Calculated properties

## C7H4NiO2S7 [C2/c], at 4 GPa
r2SCAN+D3(BJ) results
harmonic average of the effective mass of holes over crystal directions: 2.920 m0

## Mo5Ru [P4/mmm]
DFT-r2SCAN results
density ρ: 10.42 g/cc
mean nearest-neighbour (NN) spacing: 2.700 Å
cell length a: 3.138 Å
cell parameter along the c axis: 9.396 Å
average distance from the Mo site to the atoms in its nearest-neighbour shell: 2.811 Å

## Ga3SbN2As2 [Pm]
r2SCAN-L results
mean density of states in a window of roughly ±0.2 eV centred on EF: 0.024 states/eV per atom

## 21H-SiC, +1% (0001) biaxial strain
SevenNet-0 (machine-learned potential) results
cell volume per atom: 10.7 Å³/atom
measured: unstrained SiC (R3m): volume 10.36 Å³/atom (diffraction)